Computed values

Crystal & Symmetry & System & observed & Functional & Volume per atom [Å^3/atom] \\
\hline
MnFeCo$_3$Ni$_3$ & Cccm & - & - & MEAM (force field) & 11 \\
C$_2$Cl$_{16}$Si$_6$ & P$\bar{1}$ & at 1.5 GPa & - & HSE06+D3 & 23 \\
CoPd2PtTe6 & R-3 & at 2 GPa & - & MACE-MPA-0 (machine-learned potential) & 23 \\
TiMo$_5$Ge$_2$ & P$\bar{4}$m2 & at 4 GPa & - & SevenNet-0 (machine-learned potential) & 15 \\
Ag$_6$SO$_6$ & R$\bar{3}$ & - & - & DFT-PBEsol & 13 \\
Zn$_2$Sr & Fd$\bar{3}$m & - & Zn2Sr (Imma): volume 24.28 Å³/atom (diffraction) & DFT-PBEsol & 22 \\
alpha-WB & I4$_1$/amd & -0.5% biaxial strain in the (110) plane & unstrained WB (I41/amd): volume 10.27 Å³/atom (diffraction) & DFT (r2SCAN) & 10 \\
La$_2$Cu$_3$ZnSn$_4$ & P$\bar{4}$m2 & - & - & DFT-PBEsol & 21 \\